Calculated properties

crystal; space group; system; functional; remark; volume [Å³ per atom]; measured
B4N3P; Cm, No. 8; -1.5% biaxial strain in the (001) plane; vdW-DF2; -; 7.4; -
magnesium metasilicate (MgSiO3); Pm-3m, No. 221; -; DFT (LDA); -; 8.4; MgSiO3 (Pbca): volume 10.41 Å³/atom (diffraction)
Fr2Cs3HBr4; Cm, No. 8; -; DFT-r2SCAN; -; 47.5; -
Fe6IrRh2Au3; C2/m, No. 12; -; DFT-HSE06; -; 14.5; -
Rb2KTcO4; I-4, No. 82; at 7.5 GPa; optB88-vdW; -; 17.0; -
GePdNi2Si2; P4mm, No. 99; -; DFT-HSE06; -; 13.3; -
ZnSc2ZrN4; I-4, No. 82; -; PBEsol0; -; 13.8; -
TiPdCuIn; F-43m, No. 216; -; LAK; -; 16.6; -
Sc2PN; P4/mmm, No. 123; at 3 GPa; PET-OMat-S (machine-learned potential); -; 15.0; -
Ga2AlBP4; P3m1, No. 156; +3% biaxial strain in the (10-10) plane; DFT-r2SCAN; -; 19.0; -
Sr2Zn2In2Al3Ga; C2; -; PET-OMat-S (machine-learned potential); -; 23.2; -
CdGe2SiP4; Fmm2, No. 42; -; DFT-r2SCAN; -; 20.5; -
In2Al5As4P3; R3m; +1% biaxial strain in the (0001) plane; PET-OMAD-S (machine-learned potential); -; 23.5; -
Fr2MoCuI6; Fm-3m, No. 225; at 1.5 GPa; DFT-HSE06; not the ground state; 36.5; -
Mo2NiAl3; R-3m, No. 166; -; PET-OMat-S (machine-learned potential); -; 14.0; -
B1 scandium nitride; -; -; PET-OMat-S (machine-learned potential); -; 11.5; volume 10.94 Å³/atom (diffraction)